First-principles data

Cl2 Fe2 O1 S2 Sr2 (space group I4/mmm) | PBEsol | ΔE_f -1.43 eV atom⁻¹
Ar (argon) (space group Pm-3n), at 1.5 GPa | rVV10 (remark: without LO-TO splitting) | highest optical phonon frequency at Γ 184 cm-1
P1 S3 Zn1 (space group C2/m) | PET-MAD-S 1.6+D3(BJ) (machine-learned potential) (remark: without LO-TO splitting) | highest optical phonon frequency at Γ 545 cm-1 [experimental value: highest zone-centre phonon = 577.5 cm⁻¹ (293 K, Raman)]
Ag2 Ga1 In1 Se2 Te2 (space group C2), +1% biaxial strain in the (001) plane | r2SCAN+rVV10 | elastic strain energy 1.335 meV atom⁻¹ | ⟨σ_∥⟩ (tension positive) 0.744 GPa
Cd1 Hg1 Mg1 Se4 Zn1 (space group I-4) | r2SCAN (remark: doubtful) | average high-frequency dielectric constant 6.598 | orientationally averaged refractive index in the long-wavelength limit 2.569
Cd3HgTe4 (space group P-43m) | PBEsol | lowest zone-center optical phonon frequency (negative if imaginary) 24.92 cm-1 | lattice thermal conductivity (κ_xx + κ_yy + κ_zz)/3 at 300 K 2.389 W/m-K | direction-averaged lattice contribution to the thermal conductivity at 300 K with every element isotopically pure 2.404 W/m-K
SrLaAg2As2 (space group P-3m1) | SCAN (remark: doubtful: it includes the strain energy of another functional's geometry) | ΔE_f -0.91 eV atom⁻¹
Ru (elemental ruthenium) (space group Pm-3n) | r2SCAN+rVV10 | theoretical VBM–CBM gap 0.00 eV [experimental value: Ru (hexagonal, P63/mmc): band gap = 0 eV (a metal, no gap)]
La1 P1 Pt1 (space group P-6m2) | r2SCAN | in-plane ρ_0 × λ (⊥ c) 33.91 10⁻¹⁶ Ω m² | bulk resistivity × MFP, c direction 29.48 10⁻¹⁶ Ω m²
BaMgPd2Cd2 (space group P-3m1), on the lattice of BaMgPd2Zn2 | r2SCAN | ⟨d_NN⟩ 2.761 Å | average distance from the Cd site to its 7 nearest neighbors 2.738 Å
O6 Pt1 Sr1 W1 (space group P312) | TASK (remark: doubtful) | electron effective mass 2.71 m_0
C1 Ge3 Si3 Sn1 (space group Cm) | BEEF-vdW | atomic volume 20.3 A^3/atom
BeCd4STe4 (space group Imm2) | MACE-MPA-0 (machine-learned potential) | atomic volume 31.3 A^3/atom
Ba10 La1 Mg1 (space group I4/mmm) | r2SCAN (remark: without LO-TO splitting) | highest optical phonon frequency at Γ 113 cm-1
Ge1 Hf1 Mg4 O8 (space group F-43m) | PET-OMat-S (machine-learned potential) | elastic tensor component C11 189.4 GPa | elastic tensor component C12 112.1 GPa | elastic tensor component C44 -25.30 GPa
Au1 I2 Tl1 (space group C2/m) | r2SCAN | atomic volume 42.2 A^3/atom